First-principles data

We ran PBE+D3(BJ) on P incorporated on the Te sublattice (P(Te)) (site 1 of 5) in BiSb3SeTe5 (Cm) (1 in 15) and found that its lattice parameter along the a axis is 7.308 Å, its b-axis lattice constant is 4.210 Å, its cell parameter along the c axis is 19.89 Å, its mean dopant-site bond length (CN = 3) is 2.648 Å and its change in cell volume per atom is -2.324 %.
When WMo5 (100) (C2/m) (7.7 Å film) is calculated with rev-vdW-DF2, the density of states within about 0.2 eV of the Fermi energy is 0.996 states/eV per atom.
When In incorporated on the Pt sublattice (In(Pt)) in a sheet of PtTe2 (25% In) is calculated with DFT-PBE, the E_vac − E_F is 4.8 eV.
When D019 Fe3Ga (P6_3/mmc) is calculated with DFT-PBEsol, the magnetic moment per atom is 1.6 Bohr magnetons per atom.
When Si incorporated on the Al sublattice (Si(Al)) (site 1 of 3) in Ti2Al5 (R-3m) (5% Si) is calculated with DFT-PBE, the density of states within about 0.4 eV of the Fermi energy is 0.654 states/eV per atom.
When Sr2NiMoO6 (100) (I4/m) (11.1 Å film) is calculated with DFT-PBE (remark: not the ground state), the mean nearest-neighbor separation is 2.000 Å, the vertical distance between the film's topmost and bottommost nuclei is 11.13 Å and the shortest interatomic distance is 1.762 Å.
When an isolated sheet of SiH (P-3m1) (2 layers) is calculated with PBE0@PBE, the valence band maximum below the vacuum level is 5.9 eV.
We ran rigid-ion Morse (force field) on the (100) surface of TiSiO4 (Cmmm) (12.6 Å film) and found that its surface energy γ is 1.9 J m⁻².
When TaMoCo2 (110) (Pmmm) (8.6 Å film) is calculated with DFT-PBE, the density of states within about 0.2 eV of the Fermi energy is 1.231 states/eV per atom.
We ran revPBE+D3(BJ) on zinc-blende CdS (F-43m) and found that its volume is 25 Å3/atom. In experiments on it, the volume is 24.81 Å³/atom (diffraction).
When PbSbAsO6 (11-20) (P312) (10.4 Å film) is calculated with DFT-PBE, the CBM depth below vacuum is 4.8 eV.
We ran r2SCAN+rVV10 on anti-Ruddlesden–Popper Ca4As2O (100) (11.2 Å film) (remark: doubtful: the gap is so narrow that the bands may be crossed or inverted) and found that its calculated band gap E_g is 0.1 eV.